DFT results

When Zn3Hg5SSe7 in No. 160 is calculated with vdW-DF-cx, the volume per atom is 27 Å³/atom. When LaAu3SiAl in P2/m is calculated with RPBE, the volume per atom is 20 Å³/atom. We ran PBE+D3(BJ) on NbMo3S8 in P-6m2 (-0.75% uniaxial strain along [0001]) and found that its volume per atom is 17 Å³/atom. We ran r2SCAN on Ru7B3 in No. 186 (+1% biaxial strain parallel to (10-10)) and found that its volume per atom is 11 Å³/atom. In the lab, unstrained Ru7B3 (P63mc) shows a volume of 11.37 Å³/atom (diffraction). We ran SevenNet-0 (machine-learned potential) on TiMn2 in P63/mmc (+2% biaxial strain in the (0001) plane) and found that its volume per atom is 13 Å³/atom. Experimentally, unstrained TiMn2 (P63/mmc) has a volume of 13.38 Å³/atom (diffraction). We ran PBE on La2TiBiO6 in P4/mmm and found that its volume per atom is 15 Å³/atom. We ran PET-OMat-S (machine-learned potential) on NbTaLi2S6 in No. 146 (-2% biaxial strain parallel to (0001)) and found that its volume per atom is 19 Å³/atom. We ran MACE-MPA-0 (machine-learned potential) on Rh2O3(III)-type indium oxide and found that its volume per atom is 13 Å³/atom. Experimentally, In2O3 (R-3c) has a volume of 12.61 Å³/atom (diffraction).